Calculated properties

r2SCAN run on TbAuIn2 [Cmcm] finished: formation energy = -0.64 eV per atom
r2SCAN+rVV10 run on Rb2In7Bi [P-4m2] finished: formation energy = -0.23 eV per atom
r2SCAN run on CaCd2P2 [P-3m1] finished: formation energy = -0.72 eV per atom
r2SCAN+rVV10 run on Mg5SeS4 [R-3m] finished: formation energy = -1.65 eV per atom
r2SCAN+rVV10 run on AgCd2GaTe2S2 [Cm] finished: formation energy = -0.43 eV per atom
r2SCAN run on ZnAlON [P3m1] finished: formation energy = -1.69 eV per atom
HSE06 run on CsLiZn3O4 [Cm] finished: formation energy = -1.50 eV per atom
r2SCAN+rVV10 run on tetragonal YOF [P4/nmm] finished: formation energy = -4.25 eV per atom [experiment: YOF (R-3m): formation enthalpy -1235 kJ/mol, or -4.266 eV/atom (powder, 298 K, oxide melt drop solution calorimetry)]
r2SCAN run on LaIr3Ge2 [Imma] finished: formation energy = -0.73 eV per atom
r2SCAN run on ZnTiNb2O8 [P2] finished: formation energy = -2.81 eV per atom
r2SCAN run on LaNi2Ga3 [P6/mmm] finished: formation energy = -0.57 eV per atom
r2SCAN run on La2MgAl7 [P-4m2] finished: formation energy = -0.37 eV per atom